{"formula": "zinc blende Si0.5Ge0.5", "xc": "MS2", "average volume per atom [Å^3/atom]": 21.4}
{"formula": "Ni2B (dinickel boride)", "sg": "I4/mcm", "case": "-1% biaxial strain in the (001) plane", "xc": "PET-MAD-S 1.6 (machine-learned potential)", "average volume per atom [Å^3/atom]": 8.5, "expt.": "unstrained Ni2B (I4/mcm): volume = 8.82 Å³/atom (diffraction)"}
{"formula": "O1 S8 W3", "sg": "Cmmm", "xc": "PBEsol", "average volume per atom [Å^3/atom]": 26.0}
{"formula": "Bi4 Ge1 Hg2 Si1", "sg": "I-4", "xc": "MACE-MPA-0 (machine-learned potential)", "average volume per atom [Å^3/atom]": 36.2}
{"formula": "Al5 Co2", "sg": "C2/m", "xc": "r2SCAN", "average volume per atom [Å^3/atom]": 13.0, "expt.": "Al5 Co2 (P63/mmc): volume = 13.67 Å³/atom (diffraction)"}
{"formula": "Cu4 P2 Sr1", "sg": "R-3m", "xc": "HSE06", "average volume per atom [Å^3/atom]": 16.0}
{"formula": "w-boron arsenide", "case": "at 16 GPa", "xc": "r2SCAN", "average volume per atom [Å^3/atom]": 12.5, "expt.": "BAs (F-43m) at ambient pressure: volume = 13.63 Å³/atom (diffraction)"}
{"formula": "rock salt indium monoselenide", "case": "+2% uniaxial strain along [001]", "xc": "HSE06", "average volume per atom [Å^3/atom]": 25.2}
{"formula": "stannite copper zinc silicon selenide", "xc": "HSE06", "average volume per atom [Å^3/atom]": 21.5}
{"formula": "Hf3 Pt1 S3 Se5", "sg": "P3m1", "xc": "rVV10", "average volume per atom [Å^3/atom]": 23.7}
{"formula": "Mg1 Se4 W1", "sg": "C2/c", "xc": "r2SCAN+rVV10", "average volume per atom [Å^3/atom]": 24.9}
{"formula": "Zr2WN3", "sg": "Immm", "xc": "PBEsol", "average volume per atom [Å^3/atom]": 11.1}